Calculations on tetragonal InCuSiTe4 (space group I-4) with DD-RSH-CAM yield a theoretical band gap of 1.94 eV.
Calculations on InB2P2Sb (space group P3m1) with PET-MAD-S 1.6 (machine-learned potential) yield a G_VRH of 57.09 GPa, a polycrystalline Young's modulus (Hill) of 141.5 GPa, a second-order elastic constant C11 of 158.7 GPa, a second-order elastic constant C12 of 42.87 GPa, a second-order elastic constant C13 of 48.34 GPa and a second-order elastic constant C33 of 232.3 GPa.
Calculations on cubic InY3N (space group Pm-3m) ((001)-plane biaxial strain: +2.25%) with GGA-PBEsol yield a mean density of states in a window of roughly ±0.2 eV centred on E_F of 0.402 states/eV per atom, a Drude ħω_p (rms average over x, y and z) of 3.070 eV, a Drude ħω_p (ab-plane component) of 3.110 eV, a Drude plasma energy ħω_p along the c axis of 2.987 eV, a ⟨ρλ⟩ (orientational average) of 23.24 10⁻¹⁶ Ω m² and a ρ_0λ within the basal plane of 22.62 10⁻¹⁶ Ω m².
Calculations on cubic PbTi3B (space group Pm-3m) with LDA yield a lowest zone-center optical phonon frequency (negative if imaginary) of 138.0 cm-1.
With GGA-PBEsol, we obtain for orthorhombic Rh4Nb3TaLa2 (space group C222) a volume per atom of 20.5 Å³ per atom.
With rVV10, we obtain for NiRe2O8 (space group P-3m1) (+2% biaxial strain in the (0001) plane) a maximum site-projected spin moment of 1.634 μ_B, an E_strain of 3.380 meV/atom and an average in-plane stress (tensile positive) of 1.732 GPa.
With HISS, we obtain for tetragonal Zn2SiGeSb4 (space group I-4) a hole effective mass (harmonic mean over directions) of 0.152 m₀ and a mixing enthalpy with respect to I-42d ZnGeSb2 and I-42d ZnSiSb2 of 0.211 meV/atom.
With GGA-PBEsol, we obtain for monoclinic InPt2F8 (space group C2/m) a mean density of states in a window of roughly ±0.4 eV centred on E_F of 0.266 states/eV per atom.
Calculations on NbO-type WN with r²SCAN yield an e-ph coupling constant of 0.562 and an electron mean free path (EMFP) at room temperature of 6.474 nm.
With GGA-PBEsol, we obtain for orthorhombic Li3Na3TePo2 (space group Imm2) (uniaxial strain ε = +2.25% along [001]) (remark: without LO-TO splitting) a maximum zone-center phonon frequency (no LO-TO splitting) of 252 cm-1.
Calculations on monoclinic Zn2CdMgS3Se (space group Cm) with GGA-PBEsol yield an effective mass of electrons of 0.16 m₀.
With GGA-PBEsol, we obtain for orthorhombic B3N2As (space group C222) an effective mass of electrons of 0.30 m₀.
Calculations on tetragonal CaI2 (space group P42/mnm) with GGA-PBEsol yield a volume per atom of 41.2 Å³ per atom.
With GGA-PBEsol, we obtain for Cd4SeTe3 (space group P-4m2) (remark: without LO-TO splitting) a maximum zone-center phonon frequency (no LO-TO splitting) of 169 cm-1.
Calculations on rhombohedral AlGaB2N4 (space group R3m) ((0001)-plane biaxial strain: +0.5%) with LAK yield a theoretical band gap of 3.76 eV.
With vdW-DF2, we obtain for Ca2STe (space group R-3m) a theoretical band gap of 1.52 eV.
Calculations on CsCl-type LaIn (space group Pm-3m) with r2SCAN-L yield a volume per atom of 31.0 Å³ per atom.
Calculations on tetragonal GaTlLi2S4 (space group I-4) (same cell size and shape as Li2TlGaSe4) with r²SCAN (remark: without LO-TO splitting) yield a maximum zone-center phonon frequency (no LO-TO splitting) of 297 cm-1.
With r²SCAN, we obtain for triclinic AlGaMgSeSTe2 (space group P1) a volume per atom of 28.3 Å³ per atom.
Calculations on Ga3Al2AsSb4 (space group Imm2) (+0.75% uniaxial strain along [010]) with r²SCAN (remark: without LO-TO splitting) yield a maximum zone-center phonon frequency (no LO-TO splitting) of 344 cm-1.
Calculations on monoclinic Ti2H (space group C2/m) with GGA-PBEsol (remark: doubtful: it relaxed to a cell whose proportions differ from the given one's by over 8%) yield a mean density of states in a window of roughly ±0.2 eV centred on E_F of 1.109 states/eV per atom, an average v_F of 3.282 10⁵ m/s, a Drude ħω_p (rms average over x, y and z) of 5.575 eV, a Drude ħω_p (ab-plane component) of 5.544 eV, a Drude plasma energy ħω_p along the c axis of 5.636 eV and a ⟨ρλ⟩ (orientational average) of 5.685 10⁻¹⁶ Ω m².
With CHGNet 0.3.0+D3(BJ) (machine-learned potential), we obtain for 3R-MoS2 a volume per atom of 17.4 Å³ per atom. In experiments on it, the volume is 17.73 Å³/atom (diffraction).
Calculations on BaSrCa2O2Te2 (space group P3m1) with r²SCAN yield an a-axis lattice constant of 4.439 Å, a unit-cell parameter c of 13.89 Å, a density ρ of 4.150 g cm⁻³, an average distance from each atom to its closest neighbor of 2.483 Å, a shortest Te–neighbor distance in the first coordination shell of 2.995 Å and a distance from Te to its farthest first-shell neighbor of 2.996 Å.
With BEEF-vdW, we obtain for cubic Au4YMg (space group F-43m) a Poisson's ratio (Hill) of 0.371, a longitudinal wave speed c_L in a polycrystal of 3.274 km s⁻¹, a transverse elastic wave velocity in the polycrystal of 1.481 km s⁻¹ and a Debye temperature derived from elastic moduli of 180.3 K.
Calculations on orthorhombic AuCs2As (space group Cmcm) ((001)-plane biaxial strain: -0.75%) with r²SCAN yield a theoretical minimum direct energy gap of 1.256 eV.
With r²SCAN, we obtain for orthorhombic AlMg (space group Cmcm) a volume per atom of 19.2 Å³ per atom.
Calculations on trigonal PtSn3S3Se5 (space group P3m1) with rVV10 yield a heat of formation of -0.36 eV atom⁻¹.
Calculations on hexagonal TlNaSe2 (space group P-6m2) with MACE-MPA-0 (machine-learned potential) (remark: without LO-TO splitting) yield a maximum zone-center phonon frequency (no LO-TO splitting) of 192 cm-1.
Calculations on trigonal Mn3Mg3Se4Te2 (space group P3m1) with HSE12 (remark: not the ground state) yield a theoretical band gap of 1.73 eV.
With optB86b-vdW, we obtain for trigonal Ti2Hf2SSe7 (space group P3m1) ((0001)-plane biaxial strain: +2%) a volume per atom of 23.4 Å³ per atom.
Calculations on trigonal Al3GaAsSb3 (space group P3m1) (uniaxial strain ε = -1.2% along [0001]) with r2SCAN+SOC yield an E_strain of 1.482 meV/atom and an applied uniaxial stress (σ > 0 for tension) of -1.426 GPa.
Calculations on LiMgBO3 (space group P-1) with r²SCAN (remark: without LO-TO splitting) yield a maximum zone-center phonon frequency (no LO-TO splitting) of 1272 cm-1.